DFT results

Within LDA, zinc-blende GaAs [F-43m] (+4.5% uniaxial strain parallel to [110]) is found to have an energy difference ΔE with respect to the unstrained lattice of 14.94 meV per atom and a uniaxial normal stress (compression negative) of 4.563 GPa.
Al3PAs2 [P3m1] (cell parameters taken from Ga3PAs2) was studied in rSCAN, where its mh* (harmonic average over directions) equals 0.299 m₀.
Within PBEsol, Bi2Ga2AlN5 [I-4m2] (remark: doubtful) is found to have a density of states at the Fermi level of 0.155 states/eV per atom.
Within GFN1-xTB (tight binding), CdPb4Se5 [I-4m2] is found to have a volume of 35.5 Å^3/atom.
Mn2SSe [R-3m] (+4.5% biaxial strain in the (0001) plane) was studied in SevenNet-0 (machine-learned potential), where its volume equals 19.7 Å^3/atom.
Within r²SCAN, sulvanite Cu3NbS4 is found to have a polycrystalline Poisson's ratio ν (Hill average) of 0.240, a polycrystalline longitudinal elastic wave velocity vl of 4.382 km/s, a speed of sound (shear waves, polycrystal) of 2.562 km/s and a θD^el of 308.3 K.
Within PBEsol, MgCdZnO3 [P3m1] is found to have a volume of 13.2 Å^3/atom.
Mg2Zn3SeTe4 [R3m] was studied in PBE, where its mh* (harmonic average over directions) equals 0.267 m₀.
Within r²SCAN, TaNbAsP [Imm2] (uniaxial strain ∥ [010]: +1.6%, transverse dimensions constant) is found to have a computed electronic band gap of 0.00 eV.
Within PET-OMAD-S (machine-learned potential), LiCaSn [P6_3/mmc] (remark: without LO-TO splitting) is found to have a maximum zone-center phonon frequency (no LO-TO splitting) of 278 cm^-1.
PtAu [P-6m2] was studied in PET-MAD-S 1.6 (machine-learned potential), where its B0 equals 175 GPa.
Within PBEsol, CuPt-ordered In2SbAs [R3m] (+1.2% biaxial strain in the (0001) plane) is found to have a perpendicular strain ε⊥ along the (0001) normal of -0.745 %.
BaWO4 [Cmcm] was studied in r²SCAN, where its computed smallest direct gap equals 2.490 eV.
In the lab, Ni (Fm-3m) shows an ordered moment of 0.62 μB (for Ni, neutron scattering). Within PBEsol, γ-Ni (ferromagnetic order) is found to have an electronic density of states near the Fermi level (within about 0.4 eV) of 1.498 states/eV per atom, a spin polarisation in the vicinity of the Fermi level of -67.87 % and a max. atomic spin moment ms of 0.659 μB.
Within PBE+D3(BJ), WNbS2Se2 [P3m1] ((0001) in-plane biaxial strain of +2.4%) is found to have an a of 3.367 angstrom, a c-axis lattice parameter of 12.26 angstrom, a volumetric mass density of 6.885 g cm⁻³, an avg. NN distance rNN of 2.496 angstrom, a minimum first-shell distance around W of 2.444 angstrom and a distance from W to its farthest first-shell neighbor of 2.563 angstrom.
Experimentally, LiBr (Fm-3m) has an electronic permittivity of 3.161. LiBr [P6_3/mmc] was studied in PBE+D2, where its wavenumber of the lowest-lying optical phonon at the Brillouin zone centre (negative if imaginary) equals 109.1 cm^-1 and its average high-frequency dielectric constant equals 3.543.
Within PBE, InGaAlN3 [Cm] (+1% uniaxial strain parallel to [100]) is found to have a computed smallest direct gap of 1.116 eV.
Sc2AgGeN4 [P-6m2] (+1.5% shear strain between [0001] and [11-20]) was studied in PBEsol, where its avg. NN distance rNN equals 2.032 angstrom, its minimum first-shell distance around Ag equals 2.073 angstrom and its distance from Ag to its farthest first-shell neighbor equals 2.074 angstrom.
ordered Ge0.75Si0.25 [P-4m2] (+1% uniaxial strain parallel to [001]) was studied in r²SCAN (remark: without LO-TO splitting), where its maximum zone-center phonon frequency (no LO-TO splitting) equals 403 cm^-1.
A 2D sheet of WSSe was studied in LDA, where its ionization potential (IP) equals 5.61 eV.
ordered AlAs0.5Sb0.5 [R3m] was studied in PBEsol+D3 (remark: doubtful: it includes the strain energy of another functional's geometry), where its E_f equals -0.23 eV per atom.
Within RPBE, Zr3HfO8 [Pmm2] is found to have an electron band mass of 0.84 m₀.
Within PBEsol, a sheet of In2SeS (remark: doubtful) is found to have a mh* (harmonic average over directions) of 4.008 m₀.
Within HSE06, Pb2ZrTiO6 [R3m] ((0001) in-plane biaxial strain of +1.6%) (remark: doubtful: it includes the strain energy of another functional's geometry) is found to have an energy difference ΔE with respect to the unstrained lattice of 4.194 meV per atom.